Q: What does PET-MAD-S 1.6 (machine-learned potential) give for bismuth dioxide (BiO$_{2}$) (C2/c) (+2% uniaxial strain parallel to [001])?
A: The strain energy per atom is 1.811 meV per atom and the uniaxial stress (+ tensile, − compressive) is 1.944 GPa.

Q: What does DFT (PBEsol) give for nickel monoaluminide (NiAl) (P3m1)?
A: The ρλ product along [001] is 15.32 10⁻¹⁶ Ω m².

Task: estimate the DFT (PBEsol) result for barium monosilicide (BaSi) (Pnma).
Answer: cell volume per atom 29.8 Å³ per atom
Experimentally, BaSi (Cmcm) has a volume of 30.97 Å³/atom (diffraction).

Task: estimate the OFR2 result for Mo$_{2}$Ti$_{2}$C$_{3}$ (C2/m).
Answer: density of electronic states g(E) within roughly 0.2 eV on either side of the Fermi level 0.380 states/eV per atom

Q: What does hybrid DFT (HSE06) give for InWTiC (P$\bar{6}$m2)?
A: The formation energy is -0.38 eV per atom.

Task: estimate the hybrid DFT (HSE06) result for ordered Ge$_{0.5}$Si$_{0.5}$O$_{2}$ (P222$_{1}$).
Answer: formation energy -2.35 eV per atom

Q: What does WC give for Tl$_{2}$ZnMgF$_{6}$ (Fm$\bar{3}$m)?
A: The direction-averaged hole mass m$_{h}$ (harmonic mean) is 1.688 mₑ.

Q: What does DFT (r2SCAN) give for LuInC3N6 (#161)?
A: The orientationally averaged electronic relative permittivity ε$_{r}$,∞ is 3.695, the orientationally averaged refractive index in the long-wavelength limit is 1.922 and the double refraction (n$_{e}$ − n$_{o}$) is 0.538.

Task: estimate the DFT (r2SCAN) result for NbSn$_{2}$ScO$_{6}$ (Amm2).
Answer: transverse sound velocity v$_{t}$ of the polycrystalline aggregate 2.601 km/s and Debye temperature from elastic constants 359.8 K

Task: estimate the DFT (PBEsol) result for CaCs$_{2}$I$_{3}$Cl (Immm) (remark: without LO-TO splitting).
Answer: top zone-centre optical mode 263 1/cm

Task: estimate the PET-OMAD-S (machine-learned potential) result for CdNa$_{2}$Te$_{2}$ (P3m1).
Answer: lowest zone-center optical phonon frequency (negative if imaginary) 51.06 1/cm

Task: estimate the DFT (PBEsol) result for K$_{3}$CsFr$_{2}$I$_{6}$ (C2/m).
Answer: lowest zone-center optical phonon frequency (negative if imaginary) 28.80 1/cm, orientationally averaged electronic relative permittivity ε$_{r}$,∞ 2.976 and orientationally averaged refractive index in the long-wavelength limit 1.725

Task: estimate the DFT (r2SCAN) result for VHf$_{3}$CN$_{3}$ (I4mm) (remark: not the ground state).
Answer: cell volume per atom 11.4 Å³ per atom

Task: estimate the DFT (LDA) result for SnPtCa (P4/nmm).
Answer: formation energy -0.81 eV per atom

Task: estimate the DFT (r2SCAN) result for Co$_{4}$NbTa$_{3}$Ge$_{4}$ (P$\bar{4}$3m) (+0.5% uniaxial strain parallel to [110]).
Answer: cell volume per atom 15.2 Å³ per atom

Task: estimate the r²SCAN+SOC result for Ga$_{4}$Ir$_{2}$Sc (R$\bar{3}$m).
Answer: formation energy -0.68 eV per atom

Task: estimate the MS1 result for La2Ru4ZnSn3 (P-4m2) (remark: doubtful: it includes the strain energy of another functional's geometry).
Answer: formation energy -0.31 eV per atom

Q: What does r²SCAN+rVV10 give for AgCs$_{2}$Cl (Cmcm)?
A: The formation energy is -1.10 eV per atom.

Q: What does PET-OMat-S+D3(BJ) (machine-learned potential) give for Al$_{5}$In$_{2}$P$_{7}$ (I$\bar{4}$m2)?
A: The elastic modulus C$_{44}$ is 53.34 GPa, the VRH Poisson's ratio is 0.284, the H$_{V}$ (empirical estimate) is 6.177 GPa, the v$_{L}$ (polycrystal) is 6.522 km/s, the transverse sound velocity v$_{t}$ of the polycrystalline aggregate is 3.581 km/s and the Debye temperature from elastic constants is 426.7 K.

Task: estimate the DFT (PBEsol) result for AgLi$_{3}$SrBa$_{3}$As$_{4}$ (Cm).
Answer: formation energy -0.96 eV per atom

Q: What does DFT (LDA) give for InZnZr$_{4}$N$_{2}$ (P$\bar{6}$m2)?
A: The formation energy is -1.28 eV per atom.

Q: What does DFT (r2SCAN) give for Zr$_{2}$HfO$_{6}$ (Cm)?
A: The lattice parameter a is 15.12 Å, the lattice constant b is 3.254 Å, the c-axis lattice parameter is 4.985 Å, the theoretical density is 6.186 g cm⁻³, the mean nearest-neighbor separation is 2.091 Å and the β (conventional cell) is 90.07 degrees.

Q: What does r²SCAN+D3(BJ)-ATM give for Ga$_{4}$B$_{3}$Sb$_{7}$ (R3m)?
A: The cell volume per atom is 23.8 Å³ per atom.

Task: estimate the PET-MAD-S 1.6 (machine-learned potential) result for Nb5W (C2/m).
Answer: lowest zone-center optical phonon frequency (negative if imaginary) 98.43 1/cm

Task: estimate the HSEsol result for AgPt$_{2}$Ta (I4/mmm).
Answer: calculated band gap 0.00 eV

Q: What does PET-MAD-S 1.6 (machine-learned potential) give for Li2CdZnP2 (R3m)?
A: The average κ$_{L}$ at 300 K is 4.601 W m⁻¹ K⁻¹, the 300 K lattice thermal conductivity (LTC) transverse to the c axis is 4.749 W m⁻¹ K⁻¹, the c-axis lattice thermal conductivity at 300 K is 4.307 W m⁻¹ K⁻¹ and the κ$_{l}$,avg (300 K, no isotope scattering) is 4.709 W m⁻¹ K⁻¹.

Q: What does DFT (LDA) give for HfO2 (P42/nmc) (-2.4% biaxial strain in the (001) plane)?
A: The calculated smallest direct gap is 4.631 eV.
In experiments on unstrained HfO2 (monoclinic, P21/c), the smallest direct gap is 5.61 eV (powder, 300 K, diffuse reflectance).

Task: estimate the SG4 result for W$_{4}$Zn$_{3}$CdO$_{16}$ (P2) (+2% equibiaxial strain in (100)).
Answer: calculated band gap 2.89 eV

Q: What does DFT (PBEsol) give for AlIn$_{4}$AgSe$_{8}$ (P$\bar{4}$2m)?
A: The electron band mass is 0.10 mₑ.

Task: estimate the r²SCAN-L result for Nb$_{2}$TiSi$_{2}$ (P4/mbm).
Answer: formation energy -0.73 eV per atom

Q: What does rev-vdW-DF2 give for B$_{2}$AsN (P$\bar{4}$m2) (+0.5% equibiaxial strain in (001))?
A: The lowest zone-center optical phonon frequency (negative if imaginary) is 313.2 1/cm.

Q: What does TM give for AgNi2Ga (P4/mmm) (remark: doubtful)?
A: The Fermi-surface average of v$_{F}$ is 3.448 10⁵ m/s.